compound; space group; system; functional; remark; result; measured
Cd2SSe; P3m1; -; vdW-DF-C09; -; calculated minimum direct band gap 0.678 eV; -
MgZn3O4; P3m1; ε_[0001] = +1.5%, uniaxial; GGA-PBEsol; -; mean atomic volume 11.9 Å3/atom; -
AgInSTe; I212121; -; GGA-PBE; doubtful: it includes the strain energy of another functional's geometry; formation enthalpy -0.31 eV/atom; -
Al3B5N8; Pmm2; at 1 GPa; HSE06@PBE; -; calculated minimum direct band gap 4.209 eV; -
HfZrO4; Pmmn; at 4.5 gigapascals; GGA-PBEsol; -; "longest Hf bond length in the first coordination shell 2.061 Å; volume strain εV -2.166 %"; -
HoLaMn2Co8; Immm; -; GGA-PBE; -; mean atomic volume 14.7 Å3/atom; -
Pt3NiGeSi3; Pm; -; r²SCAN; -; N(E) within ~0.2 eV of EF 0.252 states/eV per atom; -
rock-salt CrN; Fm-3m; ε_[111] = -2%, uniaxial; GGA-PBE; not the ground state; "avg. Fermi velocity vF 2.216 10⁵ m/s; spin polarisation near the Fermi level 70.18 %; maximum spin magnetic moment on a single atom 2.407 μ_B; energy relative to the unstrained structure 2.601 meV per atom; stress along the uniaxial loading direction (positive for tension) -4.637 GPa"; unstrained CrN (Fm-3m): ordered moment = 2.4 μB (for Cr, in the orthorhombic phase below the Néel point, by neutron diffraction)
Pb4Nb2O9; P-3m1; -; r²SCAN; -; "density ρ 8.048 g cm⁻³; average nearest-neighbor distance 2.118 Å; length of lattice vector a 5.829 Å; lattice constant c 8.124 Å; average distance from the Pb site to its first coordination shell 2.767 Å"; -
WMo2ReS8; P3m1; +2% equibiaxial strain in (0001), other strain components zero; PBE+D3(BJ); -; "maximum spin magnetic moment on a single atom 0.435 μ_B; energy relative to the unstrained structure 7.735 meV per atom; avg. in-plane stress (+ = tension) 4.023 GPa"; -
InAlO3; R3m; -3% equibiaxial strain in (11-20), other strain components zero; GGA-PBEsol; -; effective mass of electrons 0.28 mₑ; -
VGeSi; Fdd2; ε_[100] = +1.5%, uniaxial; PET-OMat-S (machine-learned potential); -; mean atomic volume 13.9 Å3/atom; -
rock-salt SrSe; Fm-3m; -; HSE06@PBE; -; calculated band-gap energy 3.16 eV; band gap = 3.81 eV (NaCl structure, 2 K, indirect, X-Gamma)
YScInN3; I4mm; -; GW (G0W0 from PBEsol); -; calculated band-gap energy 1.50 eV; -
Hf2TiVN4; P4mm; at 4 gigapascals; r²SCAN; -; mean atomic volume 10.4 Å3/atom; -
Ti4Co7Ge6; Im-3m; at 4.5 gigapascals; GGA-PBE; -; N(E) within ~0.4 eV of EF 0.641 states/eV per atom; -
Cu2InGaO4; P-3m1; -; GGA-PBE; -; mean atomic volume 13.0 Å3/atom; -
Sn2Ge5Si; I-42m; (001)-plane biaxial strain: +2%; B3PW91; -; calculated band-gap energy 0.44 eV; -
Al4P2AsSb; Pmm2; -; r²SCAN; -; formation enthalpy -0.55 eV/atom; -
Sc2Ge2Te5; P-3m1; at 2 GPa; rev-vdW-DF2; -; hole effective mass (harmonic mean over directions) 0.499 mₑ; -
defect chalcopyrite HgAl2S4; -; at 2 gigapascals; GGA-PBEsol; -; hole effective mass (harmonic mean over directions) 0.478 mₑ; -
HfZr3O8; Pmm2; ε_[010] = +1%, uniaxial; PET-MAD-S 1.6 (machine-learned potential); -; mean atomic volume 11.3 Å3/atom; -
YHF; F-43m; -; SevenNet-0 (machine-learned potential); -; "elastic constant C11 62.30 GPa; elastic constant C12 74.07 GPa; elastic constant C44 -0.88 GPa"; -
2H-SiGe; -; -; r²SCAN; -; compression modulus 85 GPa; -
Fe3CoPt3Ni5; Pmm2; -; PW91; -; net magnetization 1.21 μB/atom; -
LaYAl2O6; I-42m; -1.5% biaxial strain in the (001) plane, other dimensions held; AM05; doubtful; hole effective mass (harmonic mean over directions) 1.270 mₑ; -
SiGe3O8; Immm; -; GGA-PBE; -; hole effective mass (harmonic mean over directions) 1.299 mₑ; -
HfTiW2Mo2; Imm2; -; PET-MAD-S 1.6 (machine-learned potential); -; formation enthalpy -0.08 eV/atom; -
CuGaBr4; -; sheet; GGA-PBE; -; VBM depth below vacuum 5.18 eV; -
Fe2Co2PtAu3; P4mm; -; GGA-PBE; -; net magnetization 1.23 μB/atom; -
Sr2HfFeO6; Fm-3m; (001)-plane biaxial strain: -0.8%; r²SCAN; -; "maximum spin magnetic moment on a single atom 1.731 μ_B; avg. in-plane stress (+ = tension) -3.792 GPa"; -
MgCd4O5; Cm; +2% strain along the [010] axis, no transverse cell relaxation; HSE03; -; calculated band-gap energy 1.29 eV; -